Simulation summary

With r²SCAN+rVV10, we obtain for Ti₁₃Se₈S₁₈ (P3̄) a shear modulus μ of 28 GPa and a Young's modulus of elasticity of 69 GPa.
With DFT (r2SCAN), we obtain for the NbRh(101) surface (P4/mmm) an electron work function of 4.53 eV.
Calculations on Ba₂ZnAs₂S₆ (P2₁) with optB86b-vdW yield a mass per unit volume of 3.80 g/cm^3 and an energy above the convex hull of competing phases of 51 meV atom⁻¹.
With r²SCAN+rVV10, we obtain for KAlTa4Te4 (P4/m) an average volume per atom of 37.5 Å3/atom.
Calculations on the (110) surface of ZnBeGeSiN4 (Pc) with DFT (r2SCAN) (remark: may be polar) yield a surface energy of 2.10 J m-2.
Calculations on Hf5PbSnB8 (P-6m2) with DFT (r2SCAN) yield a magnetic moment of 0.00 μ_B/atom.
With r²SCAN+rVV10, we obtain for the SiB₆CP₆(112̄3) surface (R3m) a surface energy of 2.45 J m-2.
Calculations on Zr3N4 (Cmmm) with DFT (r2SCAN) yield an E_f of -1.58 eV/atom.
With DFT (PBEsol), we obtain for Rb7Al6Si6 (Fmmm) a compression modulus of 6 GPa.
With HSE06 with spin-orbit coupling where it matters, averaged at 300 K, over all directions, we obtain for Sr3PbSe4 (Pm-3m) (carriers: holes) a HSE06 mean hole effective mass mh* of 0.14 m₀.
Calculations on AuInSe₂ (I4̄2m) (temperature: 300, carriers: electrons, doping: 19) with DFT (r2SCAN) yield a best-to-worst-axis S²σ ratio at room temperature from AMSET, at the electron concentration that maximizes the best-axis S²σ of 1.1, a peak dimensionless figure of merit for electron carriers at room temperature with an assumed phonon thermal conductivity κph of 0.14, a deformation potential Ξ of the conduction band of 3.3 eV, an ε_inf specified in the AMSET settings of 6.6 and a relative permittivity εr (static, AMSET input) of 9.7.
With DFT (r2SCAN), we obtain for Cu₆PtO₈ (Immm) an E_f of -0.70 eV/atom.
With DFT (r2SCAN), we obtain for the LuSc₅WN₈(001) surface (Immm) a surface energy of 1.15 J m-2.
With r²SCAN+rVV10, we obtain for CaAl₂As₂ (P6₃/mmc) an average volume per atom of 23.0 Å3/atom.
With r²SCAN+U, we obtain for the v_V⁰ defect in BaV₁₀O₁₇ (C2/c) a net magnetic moment of the vacancy supercell relative to the pristine supercell of 1 μ_B.
Calculations on Al16P8I13Br11 (P1) with hybrid DFT (HSE06) yield a computed minimum vertical gap between the valence and conduction bands of 2.81 eV.
Calculations on Ti₂BC (Pmma) with DFT (r2SCAN) yield an average volume per atom of 10.6 Å3/atom.
With r²SCAN+rVV10, we obtain for the PbLa₂Sb₂Te₃(001) surface (P4/nmm) a surface energy of 0.34 J m-2.
Calculations on TlInP₂ (I4̄2d) (face: (0 0 1)) with a learned potential, on slabs that it relaxed and DFT didn't yield a weighted surface energy ⟨γ⟩ from the Wulff construction (slabs optimised with an ML potential, not with DFT) of 0.77 J m-2, an area fraction of the dominant facet family in the Wulff shape (MLIP-relaxed slabs, no DFT relaxation) of 38 %, an equilibrium crystal shape (ECS) flatness (slabs relaxed by ML potential, not DFT) of 1, an elongation of the equilibrium crystal shape from slabs relaxed with a machine-learned potential rather than DFT of 1.07, a sphericity of the equilibrium crystal shape from slabs relaxed with a machine-learning potential rather than DFT of 0.94 and an A({001})/A_total in the Wulff construction (slabs relaxed by MLIP only, not DFT) of 6 %.
Calculations on the Li₂Sc₃Zr₅N₉(001) surface (Pm) with DFT (r2SCAN) yield a surface energy of 1.34 J m-2.
With hybrid DFT (HSE06), we obtain for LiTmHfSe₄ (P4₁22) (remark: 4f levels left out) a computed band gap of 2.00 eV.
Calculations on InTi₅O₄Te₂ (P4/mmm) with DFT (r2SCAN) yield an E_f of -2.03 eV/atom.
Calculations on ordered GaSb₀.₂₅As₀.₇₅ (I4̄2m) with r²SCAN+rVV10 yield an E_f of -0.36 eV/atom.
With r²SCAN+rVV10, we obtain for K₂BiInS₄ (P2/c) a compression modulus of 48 GPa.
With DFT (r2SCAN), we obtain for HfZr₂Al₁₂C₁₂ (P3̄m1) an average volume per atom of 11.8 Å3/atom.
Calculations on BeGa₂O₄ (Fd3̄m) with DD-RSH-CAM with spin-orbit coupling yield a computed band gap of 7.49 eV.
With DFT (r2SCAN), we obtain for LaCuOS (P4/nmm) an average volume per atom of 16.9 Å3/atom. When LaCuOS (P4/nmm) is measured, the volume is 17.00 Å³/atom (diffraction).
Calculations on Mn₂AlO₆ (Cmmm) with DFT (r2SCAN) yield a mass per unit volume of 4.73 g/cm^3, an energy above the convex hull of competing phases of 84 meV atom⁻¹, a crystal binding energy relative to isolated atoms of 5.19 eV/atom and a DOS at the Fermi level of 0.31 per eV per atom.
With hybrid DFT (HSE06), we obtain for SrPdO₃ (Pnma) a computed minimum vertical gap between the valence and conduction bands of 3.46 eV.
Calculations on the K₂AlAsS(010) surface (Pbam) (atoms: as cut) with r²SCAN+rVV10 yield an IE (semilocal DFT) of 2.91 eV and an electron affinity χ from a semilocal functional of 0.64 eV.
With r²SCAN+U, we obtain for Ni₁₅VSi₈O₃₂ (R3̄m) an E_f of -2.08 eV/atom.
Calculations on LiCa₇Mg₁₅GaO₂₄ (P3m1) with PBE0 yield a computed band gap of 6.00 eV.